Simulation summary

triclinic V2Pt2S6TeSe (space group P1) (ferromagnetic (001) sheets with alternating magnetization) was studied in r2SCAN+D3(BJ), where its net magnetic moment equals 0.0 μB per atom.

Within GGA-PBEsol, Pb3FeNb2O9 (space group P-3m1) (on the lattice of Ba3FeNb2O9) is found to have a net magnetic moment of 0.3 μB per atom.

Within r²SCAN, pyrochlore Lu2Ru2O7 is found to have a net magnetic moment of 0.4 μB per atom.

Zr2IrCo (space group R-3m) was studied in r²SCAN, where its net magnetic moment equals 0.0 μB per atom.

Fe6PtPdNi2 (space group P4mm) (-4.5% biaxial strain in the (001) plane) was studied in r²SCAN, where its net magnetic moment equals 1.9 μB per atom.

tetragonal RuMn (space group P4/mmm) was studied in rMS-RPBEl, where its net magnetic moment equals 0.0 μB per atom.

Within GGA-PBEsol, trigonal Co3CuInBi (space group P3m1) is found to have a net magnetic moment of 0.2 μB per atom.

Within WC, L10 CoPt (space group P4/mmm) is found to have a net magnetic moment of 1.1 μB per atom. Experimentally, CoPt (P4/mmm) has a net moment of 1.2 μB/atom.